Compound, Space group, Case, Functional, Result, observed
Ti5TaAl2C4, P3m1, -, GGA-PBE, theoretical band gap 0.00 eV, -
InAlSeTe, P3m1, lattice fixed to that of InGaSeTe, rev-vdW-DF2, average nearest-neighbor distance 2.664 Å; mean bond length between the Al site and its 4 nearest neighbours 2.636 Å, -
δ-WN, P-6m2, under biaxial strain of -1.2% in the (0001) plane, GGA-PBE, average volume per atom 10.2 Å^3/atom, unstrained WN (P-6m2): volume 10.23 Å³/atom (diffraction)
Hf3NbO8, Pm-3m, under biaxial strain of +1.5% in the (001) plane, GGA-PBEsol, strain energy per atom 8.522 meV atom⁻¹; ⟨σ∥⟩ (tension positive) 8.971 GPa, -